| Compound | Space group | System | Method | Remark | Result | experiment |
|---|---|---|---|---|---|---|
| WRu | Pm-3m, No. 221 | same cell size and shape as TiRu | AM05+SOC | - | electronic DOS in a window of about ±0.2 eV centered on the Fermi energy 1.946 states/eV per atom; largest local spin magnetic moment μ<sub>spin</sub> 0.205 μ_B; largest magnitude of the atomic orbital moment μ<sub>L</sub> 0.012 μ_B | - |
| MgFeRh<sub>4</sub>Al<sub>2</sub> | P4/mmm, No. 123 | - | r²SCAN+rVV10 | - | E<sub>f</sub> -0.82 eV/atom | - |
| Hg<sub>2</sub>GeSiAs<sub>4</sub> | Fmm2, No. 42 | - | PBEsol | - | density ρ 6.695 g/cm^3; average distance from each atom to its closest neighbor 2.469 Å | - |
| tungsten(VI) oxide | R-3c, No. 167 | - | MS-B86bl | doubtful: it includes the strain energy of another functional's geometry | E<sub>f</sub> -1.89 eV/atom | WO3 (P21/c): formation enthalpy -842.9 kJ/mol |